Computed values

* 1T-TaS2 in P-3m1, at 4 GPa: PBE+D3(BJ) (remark: without LO-TO splitting) highest optical phonon frequency at Γ 394 cm^-1 [measured: TaS2 (2H, P63/mmc) at ambient pressure: highest zone-centre phonon 400 cm⁻¹ (Raman spectroscopy)]
* CsCl-type SiRu in Pm-3m, no. 221: PET-OMat-S (machine-learned potential) (remark: without LO-TO splitting) highest optical phonon frequency at Γ 230 cm^-1
* WZ indium monoarsenide: GGA-PBE (remark: without LO-TO splitting) highest optical phonon frequency at Γ 201 cm^-1 [measured: InAs (P63mc): highest zone-centre phonon 217.2 cm⁻¹ (nanostructure, 78 K, Raman scattering)]
* PbHgSe2, sheet: PBEsol+D3 (remark: without LO-TO splitting) highest optical phonon frequency at Γ 186 cm^-1
* 2H-tungsten(IV) sulfide, +3% biaxial strain in the (0001) plane, other dimensions held: GFN1-xTB (tight binding) (remark: without LO-TO splitting) highest optical phonon frequency at Γ 430 cm^-1 [measured: WS2 (P63/mmc): highest zone-centre phonon 438 cm⁻¹ (at 300 K, by infrared reflectance, on a pressed pellet)]
* Ga2NP in P3m1, no. 156, on the lattice of Al2NP: PET-MAD-S 1.6 (machine-learned potential) (remark: without LO-TO splitting) highest optical phonon frequency at Γ 605 cm^-1
* lutetium chromite (LuCrO3) in Pnma, no. 62, at 9 GPa: PET-OMat-S+D3(BJ) (machine-learned potential) (remark: not the ground state; without LO-TO splitting) highest optical phonon frequency at Γ 714 cm^-1
* Zr3HfSe8 in P-3m1, no. 164, +1.6% biaxial strain in the (0001) plane: GFN1-xTB (tight binding) (remark: doubtful: it relaxed to a cell whose proportions differ from the given one's by over 8%; without LO-TO splitting) highest optical phonon frequency at Γ 209 cm^-1